[DFT (PBE)] HfZrSnS6 (hafnium zirconium tin sulfide) in P3m1, No. 156, pressure: 2 GPa: calculated band gap = 0.00 eV
[DFT-LDA] rock salt YN (remark: doubtful: the gap is so narrow that the bands may be crossed or inverted): calculated band gap = 0.07 eV; vs experiment: band gap = 1.5 eV
[PBE+D4] Sb2OSe2 in P4/nmm, -3% uniaxial strain along [100], other dimensions held: calculated band gap = 0.00 eV
[RPBE] ScNbS4 (scandium niobium sulfide) in I-4m2, No. 119, pressure: 3 GPa: calculated band gap = 0.00 eV
[PW91] HgPSe2 in R-3m, No. 166, pressure: 1.5 GPa: calculated band gap = 0.00 eV
[DFT (PBE)] InAlPSb in Pmm2, No. 25, ε_[001] = -1%, uniaxial: calculated band gap = 0.35 eV
[rVV10] LiNa2CuSe2 (lithium sodium copper selenide) in P-6m2, No. 187: calculated band gap = 0.25 eV
[WC] beta-BiPd, ε_[100] = +1.5%, uniaxial: calculated band gap = 0.00 eV; vs experiment: unstrained BiPd (orthorhombic, Cmc21): band gap = 0 eV (a metal, no gap)
[rev-vdW-DF2] Si3C2 in Imm2, No. 44: calculated band gap = 0.00 eV
[DFT (PBE)] MgPb in Pmma, +1% uniaxial strain along [010]: calculated band gap = 0.00 eV
[r2SCAN meta-GGA] fcc Ca in Fm-3m, at 4 GPa: calculated band gap = 0.00 eV; vs experiment: Ca (Fm-3m) at ambient pressure: band gap = 0 eV (a metal, no gap)
[HSE06@PBE] Li4Zn4AsP3 in P-43m, No. 215: calculated band gap = 1.70 eV
[GW (G₀W₀@PBE)] Sr2ZrHfO6 in Amm2, at 6 GPa: calculated band gap = 5.16 eV
[DFT (PBEsol)] ordered Ta0.25Nb0.75Sb in Cm, No. 8: calculated band gap = 0.00 eV
[DFT (PBEsol)] FeNiB2 (iron nickel boride) in P21/m, No. 11, [001] axis strained by +1.6%, remaining dimensions unchanged: calculated band gap = 0.00 eV
[DFT (PBEsol)] KNaTiO3 (potassium sodium titanium oxide) in C2/c, No. 15, ε_[010] = +3%, uniaxial: calculated band gap = 3.65 eV
[DFT (PBEsol)] Fe2CoPd in Cmmm, +1% biaxial strain in the (010) plane: calculated band gap = 0.00 eV
[GW (G₀W₀@PBE)] ZrGeO4 in Cmmm, No. 65: calculated band gap = 3.06 eV
[DFT (PBEsol)] orthorhombic SrSnO3 in Pnma, No. 62: calculated band gap = 1.96 eV; vs experiment: band gap = 4.1 eV
[DFT (PBE)] CeAu4Si2 (cerium gold silicide) in Cmmm, No. 65, biaxial ε∥ = +3%, (100) plane: calculated band gap = 0.00 eV
[GW (G₀W₀@PBE)] TiSi2C3 in I-4m2: calculated band gap = 1.33 eV
[PBE+D3(BJ)] As3Sb in Pm, No. 6: calculated band gap = 0.00 eV
[DFT (PBEsol)] cubic perovskite YAlO3: calculated band gap = 2.83 eV
[WC] Cu2Ag5In3 in Pm: calculated band gap = 0.00 eV
[revPBE] B2 CoTi in Pm-3m, No. 221: calculated band gap = 0.00 eV; vs experiment: band gap = 0 eV (a metal, no gap)
[DFT (PBE)] K3CO3F in R-3c, No. 167, biaxially strained by +2% in the (10-10) plane, cell otherwise fixed: calculated band gap = 3.70 eV
[HSE06@PBE] MoO3, sheet, -1.2% biaxial strain in its plane: calculated band gap = 3.03 eV
[r2SCANh] In3B4N7 in Cm, at 2 GPa: calculated band gap = 2.99 eV
[MS2] Ba3WO6 (barium tungsten oxide) in R-3, No. 148, biaxial ε∥ = +1.6%, (0001) plane: calculated band gap = 3.17 eV
[HSE06@PBE] ordered Mg0.375Zn0.625O in Pm, No. 6: calculated band gap = 3.23 eV
[DFT (PBE)] NbWO4 in I-4m2, +2.4% biaxial strain in the (001) plane, other dimensions held: calculated band gap = 0.00 eV
[r2SCAN+rVV10] ReCl6 (rhenium chloride) in R-3, No. 148, ε_[0001] = -1%, uniaxial: calculated band gap = 0.00 eV